Calculated properties

Formula	Space group	System	Method	Mean atomic volume [Å³ per atom]	measured
TiNiAl6	C2, No. 5	under uniaxial strain of -1.6% in the [100] direction	HSE06	14.8	-
MgGeBi2	P4/mmm	-	optB88-vdW	27.4	-
TaPt6Pb	Amm2, No. 38	-0.5% (100) biaxial strain	PBEsol	16.1	-
Sn2S3Se	P3m1	+1% biaxial strain in the (0001) plane	r2SCAN+D3(BJ)	24.1	-
Sr12Si3GeO4	Pm	-3% uniaxial strain along [001]	r²SCAN	25.3	-
CsScSSe	R3m	-	PBEsol	26.5	-
D022 VPt3	I4/mmm, No. 139	-	PET-OMat-S (machine-learned potential)	14.9	volume = 14.36 Å³/atom (diffraction)
Al5As2Sb3	R3m, No. 160	-	PET-MAD-S 1.6 (machine-learned potential)	26.8	-